| formula | symmetry | case | theory | average volume per atom [Å³/atom] | measured |
|---|---|---|---|---|---|
| NaCl-type lanthanum monotelluride | - | - | MACE-MPA-0 (machine-learned potential) | 34.1 | volume = 32.91 Å³/atom (diffraction) |
| zinc-blende ZnSe | - | - | PBEsol | 22.3 | volume = 22.76 Å³/atom (diffraction) |
| CdO | Fm-3m | - | LDA | 12.6 | volume = 12.94 Å³/atom (diffraction) |
| Co₂IrAl₃ | P3̄m1, #164 | - | PBEsol | 12.1 | - |
| B2 NiAl | Pm-3m | - | PET-OMat-S (machine-learned potential) | 12.0 | volume = 11.96 Å³/atom (diffraction) |
| RuOsSi2 | P4/mmm | - | PET-OMAD-S (machine-learned potential) | 12.5 | - |
| argutite (germanium dioxide) | - | (001)-plane biaxial strain: +1.5% | PBEsol | 9.6 | unstrained GeO2 (P42/mnm): volume = 9.21 Å³/atom (diffraction) |
| rock-salt silver chloride | - | pressure: 2 GPa | r2SCAN | 20.5 | AgCl (Fm-3m) at ambient pressure: volume = 21.33 Å³/atom (diffraction) |
| half-Heusler ZrNiGe | F4̄3m, #216 | - | PET-OMat-S (machine-learned potential) | 16.9 | - |
| anduoite (ruthenium diarsenide) | - | (001)-plane biaxial strain: +1% | PBEsol | 16.8 | unstrained RuAs2 (Pnnm): volume = 16.61 Å³/atom (diffraction) |
| β-cristobalite silica | I4̄2d, #122 | (001)-plane biaxial strain: -3% | PET-OMAD-S (machine-learned potential) | 14.5 | unstrained SiO2 (P3121): volume = 12.58 Å³/atom (diffraction) |
| ordered Ga₀.₅Al₀.₅P | P3m1, #156 | -2% strain applied along the [0001] axis | PBE | 20.6 | - |